First-principles data

formula & space group & theory & average volume per atom [Å3/atom] & lab value \\
\hline
intermetallic CaLa$_{2}$YFe & No. 123 & r²SCAN & 33.7 & - \\
AgSeTe$_{2}$ & No. 139 & r2SCAN+rVV10 & 25.5 & - \\
La14InAl & P4/mmm & r²SCAN & 34.7 & - \\
intermetallic NbV$_{6}$Sn$_{6}$ & No. 191 & r²SCAN & 18.1 & - \\
FSbSe & No. 156 & r2SCAN+rVV10 & 21.2 & - \\
ordered HfFeIrGa$_{0.5}$Al$_{0.5}$ & No. 115 & r²SCAN & 14.5 & - \\
NiIr4CuGa2 & P4/mmm & r²SCAN & 13.3 & - \\
intermetallic Co$_{4}$Ni$_{15}$Pt & No. 123 & r²SCAN & 10.9 & - \\
BFeH$_{5}$NO$_{9}$P$_{2}$ & No. 14 & r2SCAN+U & 9.8 & volume 9.70 Å³/atom (293 K, diffraction) \\
intermetallic Sc$_{4}$Ru$_{2}$PdZn & No. 166 & r²SCAN & 17.0 & - \\
manganese iridium zinc boride (MnIr$_{5}$Zn$_{2}$B$_{2}$) & No. 127 & r²SCAN & 12.7 & - \\
Sr3Au2Sn3 & Cmcm & r²SCAN & 28.4 & - \\